First-principles data

| compound | symmetry | system | method | remark | result | observed |
|---|---|---|---|---|---|---|
| Cs2CdGe3Se8 | P212121 | - | r2SCAN | - | V/N 33.0 Å³ per atom | volume = 31.10 Å³/atom (293 K, diffraction) |
| CdNa2Ge2Se6 | Cc, monoclinic | - | OFR2 | - | a-axis lattice constant 7.530 Å; length of lattice vector b 13.169 Å; cell length c 12.069 Å; unit cell parameter beta 98.51 ° | - |
| NaVSi2O6 | C2/c | - | vdW-DF2 | - | heat of formation -2.76 eV/atom | - |
| 3R-zirconium(II) chloride | - | - | PET-OMATPES (a learned potential that was trained on r2SCAN), at its own relaxed structure and not DFT's | - | heat of formation -1.95 eV/atom | ZrCl2 (phase not stated): formation enthalpy = -120 kcal/mol (single crystal, 298.15 K) |
| pyrophanite (MnTiO3) | R-3 | - | r2SCAN+rVV10 | - | V/N 10.7 Å³ per atom | volume = 10.89 Å³/atom (diffraction) |
| pseudo-hollandite Cr5TlSe8 | - | - | r2SCAN | - | heat of formation -0.83 eV/atom | - |
| cubic scandium sesquioxide | - | - | revPBE+D3 | - | polycrystalline shear modulus G 80.0 GPa; polycrystalline Young's modulus E 208 GPa; isotropic transverse contraction ratio 0.299; elastic stiffness coefficient c11 268 GPa; elastic stiffness coefficient c12 124 GPa; elastic stiffness coefficient c13 124 GPa | shear modulus = 90.52 GPa (sonic resonance), Young's modulus = 228 GPa (polycrystal, 99.8% dense, ultrasonic pulse-echo), Poisson's ratio = 0.288 (polycrystal, 99.8% dense, ultrasonic pulse-echo) |
| C40 vanadium disilicide | - | - | PET-OMATPES (a learned potential that was trained on r2SCAN), at its own relaxed structure and not DFT's | - | V/N 12.5 Å³ per atom | volume = 12.82 Å³/atom (diffraction) |
| Mn2BiO5 | Pbam, orthorhombic | - | r2SCAN+D3, with HSE06's ε∞ | - | low-frequency dielectric constant 25.5 | - |
| monoclinic NaSbS2 | C2/c | - | revPBE | - | V/N 26.6 Å³ per atom | NaSbS2 (P-1): volume = 23.95 Å³/atom (diffraction) |
| K2ReH9 | P-62m | - | revPBE+D3 | - | a-axis lattice constant 9.414 Å; cell length c 5.453 Å | a = 9.61, c = 5.51 Å (single crystal, X-ray diffraction) |
| thallium bismuth ditelluride | R-3m, rhombohedral | - | vdW-DF2 | - | V/N 40.4 Å³ per atom | - |
| rock-salt SmTe | Fm-3m | 4f electrons in the valence | BLYP | - | magnetic moment per atom 2.99 μ_B/atom | - |
| TbMnO3 | Pnma | - | r2SCAN+D4 | the highest of several in any direction; with HSE06's ε∞ | zone-center LO phonon frequency 735 cm^-1 | - |
| calcite-type vanadium(III) borate | R-3c, rhombohedral | - | r2SCAN+D3 | - | spin moment per V atom 1.59 Bohr magnetons | - |
| C14 Laves phase Cr2Ti | - | - | rVV10 | - | elastic stiffness coefficient c33 295 GPa; elastic stiffness coefficient c44 58.7 GPa; elastic stiffness coefficient c66 87.6 GPa | - |
| PbFeO4B | Pnma, orthorhombic | - | B3LYP | - | spin moment per Fe atom 3.92 Bohr magnetons | - |
| Na6Si3OS8 | P21/c | - | HSE06 | - | heat of formation -1.30 eV/atom | - |
| wolfram | - | - | PBE | - | elastic stiffness coefficient c33 520 GPa; elastic stiffness coefficient c44 143 GPa; elastic stiffness coefficient c66 143 GPa | C44 = 160.7 GPa (single crystal, 298 K) |
| antifluorite disodium selenide | - | at the r2SCAN+rVV10 geometry | LAK | - | calculated smallest valence-to-conduction band separation at the same k-point 2.96 eV | - |
| Th3Si2 | P4/mbm | - | PBE | - | V/N 25.6 Å³ per atom | volume = 25.50 Å³/atom (diffraction) |
| CaCl2-type calcium dibromide | Pnnm, orthorhombic | - | PBE0 | - | V/N 33.7 Å³ per atom | volume = 32.74 Å³/atom (diffraction) |
| KAsSe2 | Cc | - | BEEF-vdW | - | a-axis lattice constant 8.018 Å; length of lattice vector b 11.055 Å; cell length c 13.058 Å; unit cell parameter beta 108.21 ° | - |
| NaCaB5O6(OH)6·5H2O | P-1, triclinic | - | BEEF-vdW | - | heat of formation -1.59 eV/atom | - |